First-principles data

[PBEsol] AlGaZn2 (space group C2/m, monoclinic), at 12 GPa: calculated electronic band gap = 0.00 eV
[DD-RSH-CAM] Ag3SO4F (space group P-43m, cubic), -2% uniaxial strain along [110]: calculated electronic band gap = 4.77 eV
[HISS] AuTeH (space group P-1, triclinic): calculated electronic band gap = 0.00 eV
[r2SCAN] SnSc2As (space group R-3m, rhombohedral): calculated electronic band gap = 0.00 eV
[HISS+SOC] Zn6ZrSc (space group P-6m2, hexagonal): calculated electronic band gap = 0.00 eV
[PBEsol] InPdTiLi (space group F-43m, cubic): calculated electronic band gap = 0.64 eV
[HISS] aluminum selenide (Al2Se3) (space group Cc, monoclinic), +2% biaxial strain in the (001) plane, other dimensions held: calculated electronic band gap = 3.39 eV [experimental value: unstrained Al2Se3 (Cc): band gap = 3.1 eV]
[r2SCAN+D3(BJ)] HfTeSe (space group C2/m, monoclinic), -1.5% biaxial strain in the (100) plane: calculated electronic band gap = 0.00 eV
[PBEsol+D3(BJ)] Zn2BaCs2Se3S (space group Cm, monoclinic): calculated electronic band gap = 1.54 eV
[mTASK] Ba2SnTe3 (space group C2/m): calculated electronic band gap = 2.30 eV
[LDA] HfTiZr2N4 (space group P3m1, trigonal): calculated electronic band gap = 0.00 eV
[r2SCAN] LuCsS2 (space group P6_3/mmc, hexagonal): calculated electronic band gap = 2.51 eV
[rev-vdW-DF2] CdN6 (space group C2, monoclinic), at 15 GPa: calculated electronic band gap = 1.33 eV
[HSE06] Bi4As2Se3O (space group Cm, monoclinic): calculated electronic band gap = 0.73 eV
[HSE12] C38-type manganese aluminum germanide, +2% biaxial strain in the (110) plane: calculated electronic band gap = 0.00 eV [experimental value: unstrained MnAlGe (P4/nmm): band gap = 0 eV (metallic, no gap)]
[evGW@r2SCAN] Al2GaN3 (space group Imm2, orthorhombic): calculated electronic band gap = 5.08 eV [experimental value: Al2GaN3 (alloy, P63mc): band gap = 4.87 eV (film, optical transmittance and reflectance)]
[r2SCAN+D3(BJ)] Bi4P2S3 (space group P-3m1): calculated electronic band gap = 0.92 eV
[r2SCAN] AuNi2Lu3 (space group P4/mmm, tetragonal): calculated electronic band gap = 0.00 eV
[HISS+SOC] HfBa2S4 (space group I4/mmm, tetragonal), -0.75% biaxial strain in the (001) plane: calculated electronic band gap = 2.05 eV
[HSE06] RhRbCs2F6 (space group R-3, rhombohedral), +2.25% shear strain between [11-20] and [0001]: calculated electronic band gap = 4.70 eV
[r2SCAN] Si4GeSn3 (space group Pmm2, orthorhombic), -0.8% biaxial strain in the (010) plane: calculated electronic band gap = 0.15 eV
[HSE12s] InGaBAlP4 (space group Pm, monoclinic): calculated electronic band gap = 1.22 eV
[PBEsol+DMFT] Cr2Ru3Ir3 (space group Fmmm): calculated electronic band gap = 0.00 eV
[HSE06+D3(BJ)] VNbO5 (space group P2_1/m, monoclinic): calculated electronic band gap = 3.30 eV
[r2SCAN] MgLaNi2Ga2 (space group C2/m): calculated electronic band gap = 0.00 eV
[HSE06] Sr2SiF8 (space group C2/m, monoclinic), +2% uniaxial strain along [001]: calculated electronic band gap = 8.83 eV
[HISS] barium hexafluorosilicate (BaSiF6) (space group R-3m, rhombohedral), +1% uniaxial strain along [0001]: calculated electronic band gap = 11.38 eV
[HSE06] NiSi2 (space group Fm-3m), +2.25% shear strain between [110] and [001]: calculated electronic band gap = 0.00 eV
[r2SCAN] In2La4Ca2SO (space group I4/mmm, tetragonal): calculated electronic band gap = 0.00 eV
[HISS] Ga2ZnSiAs4 (space group I-42m, tetragonal), +1% biaxial strain in the (100) plane: calculated electronic band gap = 1.99 eV
[vdW-DF3-opt1] Ta2Ti4C3 (space group P3m1): calculated electronic band gap = 0.00 eV
[r2SCAN+SOC] Pt4Pd3Au5 (space group Cm): calculated electronic band gap = 0.00 eV